Simulation summary

* HfSnO4 (space group P2/c): r2SCAN meta-GGA lattice thermal conductivity in its best direction at 300 K by the Boltzmann equation in r2SCAN 18.75 W/(m K)
* ordered CuSn0.5Si0.5S2 (space group P3121): r2SCANh calculated least direct gap 2.50 eV, calculated band gap with spin-orbit coupling 2.08 eV, density 4.13 g/cm³, energy above competing phases 36 meV/atom
* indium(II) sulfide (InS) (space group R3m): r2SCAN meta-GGA formation energy -0.71 eV per atom [experiment: InS (Pnnm): formation enthalpy -140.6 kJ/mol (298 K)]
* ZnIn2Ga2As4Te (space group Cm): HSE06 hybrid DFT calculated band gap 0.93 eV
* ordered Cd0.375Zn0.625Br2 (space group C2), temperature: 300: r2SCAN+rVV10 share of the heat-carrying phonons' scattering that is by four-phonon collisions at 300 K by the Boltzmann equation in r2SCAN 15.5 %, free path beyond which half of the heat is carried at 300 K by the Boltzmann equation in r2SCAN 12.6 nm
* BaBi3O4SeCl(103) surface (space group P4/nmm): r2SCAN meta-GGA surface energy 0.40 J/m²
* CaPb4Se5 (space group I4/m), gap: HSE06, wavelength: 365, period: 100, width: 30, height: 150: an index that was given by hand (remark: a lower bound, with an index that was given by hand) wire-grid extinction ratio at 365 nm 67.6 dB
* lithium metaborate (LiBO2) (space group P21): HSE06, on the structure from r2SCAN electronic permittivity in HSE06 2.43
* LuScAl2O6 (space group Pmc21): r2SCAN meta-GGA volume 9.6 Å³ per atom
* tantalum(IV) selenide (TaSe2) (space group R-3m), gap: HSE06, wavelength: 248, period: 100, width: 30, height: 150: r2SCAN, with independent particles film's refractive index n at 248 nm 3.16, film's extinction coefficient k at 248 nm 1.49
* Ca2Mg2(CN2)N2 (space group Pnma): HSE06 hybrid DFT static dielectric constant 11.5
* Sc2Hg2O (space group Fd-3m): r2SCAN+rVV10 formation energy -1.51 eV per atom
* ZrNb2 (space group P-3m1): r2SCAN meta-GGA formation energy 0.07 eV per atom
* La5Ni2Al3 (space group Cmcm): r2SCAN meta-GGA density 5.80 g/cm³, energy above competing phases 3 meV/atom, cohesive energy 4.39 eV/atom, states at Fermi level 0.84 per eV per atom
* AuSbTe(111) surface (space group C2/c): r2SCAN+rVV10 surface energy 0.50 J/m²
* barium gallate (BaGa2O4) (space group P21): r2SCAN meta-GGA largest longitudinal piezoelectric stress coefficient 0.83 C/m², largest longitudinal piezoelectric strain coefficient 10.2 pC/N, largest longitudinal piezoelectric voltage coefficient 103.7 mV m/N, largest piezoelectric shear coefficient 14.4 pC/N, hydrostatic piezoelectric coefficient 3.8 pC/N, largest coupling of a longitudinal thickness vibration 5.9 %
* L12 scandium trialuminide: r2SCAN meta-GGA formation energy -0.48 eV per atom [experiment: formation enthalpy -174 kJ/mol, or -0.451 eV/atom (L12 ordered cubic, 300 K)]
* SrPb2 (space group P-3m1): optB86b-vdW net magnetic moment 0.00 μB per atom
* PbU2O2(103) surface (space group I4/mmm): r2SCAN meta-GGA work function 3.29 eV
* Zn2TiSnN4 (space group Pmn21): r2SCAN+rVV10 with the gap of HSE06, with independent particles film's extinction coefficient k at 193 nm 2.00, film's refractive index n at 193 nm 2.66
* YSi3O (space group P-3m1): r2SCAN+rVV10 formation energy -1.40 eV per atom
* Rb2TiIr2WO12 (space group Cm): r2SCAN meta-GGA calculated band gap 0.42 eV
* Ti3VMoC5 (space group R3m): r2SCAN meta-GGA formation energy -0.71 eV per atom
* NiAs-type iron mononitride (space group P63/mmc): r2SCAN meta-GGA volume 8.7 Å³ per atom [experiment: volume 7.29 Å³/atom (diffraction)]